First-principles data

Formula, Space group, System, Method, Remark, Result, observed
tetragonal MnAg3S4 (100), I-42m, d_slab = 14.0 Å, HSE12s, -, maximum local spin moment 3.700 μB, -
tetragonal CsCuF3 (100), P4/mbm, d_slab = 12.9 Å, r²SCAN, doubtful, magnetization M 0.20 μ_B/atom, -
monoclinic WMoSSe3, P2_1/m, "v_W⁰ center, 24-atom supercell", r2SCAN+D3(BJ), -, calculated ε(lowest unoccupied) − ε(highest occupied) 0.000 eV, -
monoclinic MnPt5, C2/m, -, r2SCAN+rVV10, not the ground state, E_form -0.31 eV atom⁻¹, -
orthorhombic AgS2, Fmmm, "nanosheet, 3-layer", HSE06+D3(BJ), -, calculated band gap 0.00 eV, -
cubic MoSe2 (molybdenum diselenide), Pa-3, -, SevenNet-l3i5 (machine-learned potential), -, E_form -0.24 eV atom⁻¹, "MoSe2 (P63/mmc): formation enthalpy -234.2 kJ/mol (powder, 298.15 K, fluorine-combustion calorimetry)"
tetragonal RbSrSb, P4/nmm, -, LDA, -, calculated E_g (direct) 1.004 eV, -
tetragonal TiAl2, I4/mmm, "Ti_Al⁰ center, 27-atom supercell", mBEEF, -, "near-Fermi-level density of states (DOS, window half-width ≈ 0.4 eV) 0.579 states/eV per atom", -